compound	symmetry	system	method	remark	result	measured
fcc Cu	-	-	r2SCAN	-	electron-phonon coupling constant λ 0.126; electrons' mean free path at 300 K 39.67 nm	electron–phonon coupling constant = 0.08 (femtosecond pump-probe reflectivity)
β-brass (CuZn)	Pm-3m	at a pressure of 4 GPa	PBEsol	-	electron-phonon coupling constant λ 0.286; electrons' mean free path at 300 K 18.37 nm	-
NiB	Cmcm	-2.4% equibiaxial strain in (100)	PBEsol	-	electron-phonon coupling constant λ 0.191; electrons' mean free path at 300 K 13.55 nm	-
rock-salt HfC	Fm-3m	-	r2SCAN	-	electron-phonon coupling constant λ 0.189; electrons' mean free path at 300 K 24.83 nm	-
hcp Mg	P63/mmc	-	PBEsol	doubtful	electron-phonon coupling constant λ 0.239	electron–phonon coupling constant = 0.29 (hcp, tunnelling, proximity tunnel effect)
β-WB	Cmcm	-	PBEsol	-	electron-phonon coupling constant λ 0.673; electrons' mean free path at 300 K 5.961 nm	-
CaLi	Pm-3m	-	r2SCAN	-	electron-phonon coupling constant λ 0.171; electrons' mean free path at 300 K 21.33 nm	-
AuCu3-type YIn<sub>3</sub>	-	-	r2SCAN	-	electron-phonon coupling constant λ 0.498; electrons' mean free path at 300 K 9.405 nm	-
L12 Ni<sub>3</sub>Si	-	at a pressure of 3 GPa	r2SCAN	doubtful	electron-phonon coupling constant λ 0.122; electrons' mean free path at 300 K 9.506 nm	-
Mo	Im-3m	at a pressure of 2.5 GPa	PBEsol	-	electron-phonon coupling constant λ 0.427; electrons' mean free path at 300 K 12.94 nm	Mo (bcc, Im-3m): electron–phonon coupling constant = 0.41 (by McMillan's formula, Coulomb pseudopotential taken as 0.13)
L12 Pt<sub>3</sub>Lu	Pm-3m	-	r2SCAN	-	electron-phonon coupling constant λ 0.328; electrons' mean free path at 300 K 9.999 nm	-
fcc Ca	Fm-3m	-1% equibiaxial strain in (111)	PBEsol	doubtful	electron-phonon coupling constant λ 0.145	-
Zr<sub>2</sub>Ni	I4/mcm	at a pressure of 6 GPa	PBEsol	doubtful: the k-mesh, or the interpolation on it, may be too coarse	electron-phonon coupling constant λ 0.788	-
AlB2-type MgB<sub>2</sub>	-	under uniaxial strain of -1% in the [11-20] direction	PBEsol	-	electron-phonon coupling constant λ 0.591; electrons' mean free path at 300 K 19.70 nm	unstrained MgB2 (P6/mmm): electron–phonon coupling constant = 0.9 (by McMillan's formula, from measured Tc and average phonon energy, mu* = 0.1 assumed)
C15 ZrMo<sub>2</sub>	-	at a pressure of 2.5 GPa	r2SCAN	-	electron-phonon coupling constant λ 0.292; electrons' mean free path at 300 K 9.951 nm	-
α-Zr	P6<sub>3</sub>/mmc	-	PBEsol	doubtful	electron-phonon coupling constant λ 0.744	electron–phonon coupling constant = 0.41 (hcp)
face-centered cubic Ag	-	at a pressure of 10 GPa	r2SCAN	-	electron-phonon coupling constant λ 0.106; electrons' mean free path at 300 K 64.40 nm	Ag (Fm-3m) at ambient pressure: electron–phonon coupling constant = 0.13 (recommended thermodynamic lambda)
AuAl<sub>2</sub>	Fm-3m	using the AuIn<sub>2</sub> cell parameters	PBEsol	-	electron-phonon coupling constant λ 0.704; electrons' mean free path at 300 K 7.611 nm	-
rock-salt ScS	Fm-3m	at 8 GPa	PBEsol	doubtful	electron-phonon coupling constant λ 0.604	ScS (rocksalt, Fm-3m) at ambient pressure: electron–phonon coupling constant = 0.61 (ceramic, by McMillan's formula, specific heat with McMillan formula)
L12 YPt<sub>3</sub>	-	-	r2SCAN	-	electron-phonon coupling constant λ 0.278; electrons' mean free path at 300 K 11.36 nm	-
D022 TaAl3	I4/mmm	-3.6% biaxial strain in the (110) plane	PBEsol	doubtful	electron-phonon coupling constant λ 0.095; electrons' mean free path at 300 K 38.59 nm	-
rutile RuO<sub>2</sub>	-	under uniaxial strain of +0.5% in the [110] direction	PBEsol	-	electron-phonon coupling constant λ 1.043; electrons' mean free path at 300 K 4.276 nm	-
alpha-W	-	-	PBEsol	-	electron-phonon coupling constant λ 0.304; electrons' mean free path at 300 K 17.00 nm	electron–phonon coupling constant = 0.28 (empirical, from tunnelling, Tc and specific heat)
CrB-type YSi	-	-	PBEsol	-	electron-phonon coupling constant λ 0.247; electrons' mean free path at 300 K 8.220 nm	-
L12 ZrIr<sub>3</sub>	Pm-3m	-	r2SCAN	-	electron-phonon coupling constant λ 0.320; electrons' mean free path at 300 K 11.21 nm	-
LaIn3	Pm-3m	+4.5% uniaxial strain along [110], other dimensions held	PBEsol	-	electron-phonon coupling constant λ 0.488; electrons' mean free path at 300 K 7.536 nm	unstrained LaIn3 (Pm-3m): electron–phonon coupling constant = 0.44 (by McMillan's formula, from Tc and heat capacity)
body-centered cubic Ba	-	at a pressure of 3 GPa	PBEsol	doubtful	electron-phonon coupling constant λ 0.546	-
B2 TiRu	-	-	r2SCAN	-	electron-phonon coupling constant λ 0.130; electrons' mean free path at 300 K 36.98 nm	-
CrB-type NbB	Cmcm	-	PBEsol	-	electron-phonon coupling constant λ 0.231; electrons' mean free path at 300 K 17.03 nm	-
rock-salt SnAs	Fm-3m	at a pressure of 4.5 GPa	PBEsol	doubtful	electron-phonon coupling constant λ 0.380	SnAs (Fm-3m) at ambient pressure: electron–phonon coupling constant = 0.66 (single crystal, by McMillan's formula, inverted McMillan equation from Tc and calorimetric Debye temperature)
HfOs	Pm-3m	-	PBEsol	-	electron-phonon coupling constant λ 0.087; electrons' mean free path at 300 K 69.78 nm	-
cubic TaC	-	-	PBEsol	-	electron-phonon coupling constant λ 0.761; electrons' mean free path at 300 K 4.747 nm	electron–phonon coupling constant = 0.62